First-principles data

1. CoNi7 (No. 225): GGA-PBEsol cell volume per atom 10.4 Å³/atom
2. MnCo5Al6 (Cmmm): PET-OMat-S (machine-learned potential) cell volume per atom 11.7 Å³/atom
3. Ti2Ni12Si7 (No. 147): MACE-MPA-0 (machine-learned potential) formation energy from the elements -0.59 eV/atom
4. CdSnZn2O4 (No. 44): HSE06+D3(BJ) calculated E_gap 1.44 eV
5. KMg3CdP3 (No. 25): r2SCAN meta-GGA cell volume per atom 23.9 Å³/atom
6. SrCaNi4F12 (No. 12): PBEsol+DMFT calculated E_gap 7.74 eV
7. Hf4Zr4Mo3WIr4 (P-43m), -1.5% biaxial strain in the (001) plane: r²SCAN+SOC electronic DOS in a window of about ±0.4 eV centered on the Fermi energy 0.717 states/eV per atom, total energy per atom referenced to zero strain 9.461 meV/atom, mean in-plane stress σ∥ (positive = tensile) -5.825 GPa
8. Sc8AsPBi6 (No. 71), biaxial ε∥ = -1%, (100) plane: r2SCAN meta-GGA lattice parameter a 8.303 Å, b-axis lattice constant 8.260 Å, c-axis length 11.61 Å, ρ_calc 7.171 g/cm³, mean distance to the closest neighbouring atom 2.839 Å, minimum first-shell distance around Bi 2.908 Å
9. CoRuCuAl2 (No. 99), sheared by +5.4% between the [001] and [100] axes: PET-MAD-S 1.6 (machine-learned potential) total energy per atom referenced to zero strain 14.65 meV/atom, shear stress 7.090 GPa
10. Hf3CN2 (C2/m), C2/m order with 44% unlike pairs: r2SCAN meta-GGA ρ_calc 13.48 g/cm³, mean distance to the closest neighbouring atom 2.258 Å, lattice parameter a 16.72 Å, b-axis lattice constant 3.221 Å, c-axis length 5.583 Å, β angle of the conventional unit cell 109.5 deg
11. IrNiCu2Ag3 (No. 8): HSE06 hybrid DFT formation energy from the elements 0.30 eV/atom
12. HfTi2Zn2Al2 (No. 12), biaxial ε∥ = +2.25%, (001) plane: r2SCAN meta-GGA total energy per atom referenced to zero strain 11.03 meV/atom, mean in-plane stress σ∥ (positive = tensile) 4.787 GPa
13. CsLaCdTe3 (No. 63), ε_[100] = -0.75%, uniaxial: r2SCAN meta-GGA cell volume per atom 40.8 Å³/atom; vs experimental value: unstrained CsLaCdTe3 (Cmcm): volume 39.28 Å³/atom (293 K, diffraction)
14. Bi4As2Te3 (No. 164): DFT-LDA calculated E_gap 0.16 eV
15. WPd8 (I4/mmm): GGA-PBEsol (remark: without LO-TO splitting) maximum zone-center phonon frequency (no LO-TO splitting) 225 cm^-1
16. YIn2AlN4 (No. 123): SevenNet-l3i5 (machine-learned potential) (remark: without LO-TO splitting) maximum zone-center phonon frequency (no LO-TO splitting) 517 cm^-1
17. Sc2AsS (R-3m): MACE-MPA-0 (machine-learned potential) (remark: without LO-TO splitting) maximum zone-center phonon frequency (no LO-TO splitting) 255 cm^-1
18. La3Sc3P2As3Sb (No. 8): PET-MAD-S 1.6 (machine-learned potential) shear modulus (VRH average) 41.20 GPa, Young's modulus (Voigt–Reuss–Hill average) 100.6 GPa, νH 0.221, isotropic aggregate VP 4.700 km/s, transverse sound velocity vt of the polycrystalline aggregate 2.812 km/s, elastic-constant Debye temperature TD 314.7 K
19. Nb8Ni (No. 69), at 4 GPa: GGA-PBEsol cell volume per atom 16.4 Å³/atom
20. Ti2Ni4SnGa (No. 123): AM05 formation energy from the elements -0.40 eV/atom
21. LaNiO6Cl (No. 149): HISS (remark: not the ground state) CBM effective mass 0.85 m0
22. Sc3SiS2 (Immm), -0.5% biaxial strain in the (001) plane: PET-OMat-S (machine-learned potential) total energy per atom referenced to zero strain 0.530 meV/atom, mean in-plane stress σ∥ (positive = tensile) -0.918 GPa
23. Hf3Cr2C4N (No. 160): r2SCAN meta-GGA net spin moment 0.47 Bohr magnetons per atom
24. V2Ti3Si4 (No. 14), biaxial ε∥ = +1.5%, (001) plane: PET-OMat-S (machine-learned potential) total energy per atom referenced to zero strain 6.455 meV/atom, mean in-plane stress σ∥ (positive = tensile) 4.625 GPa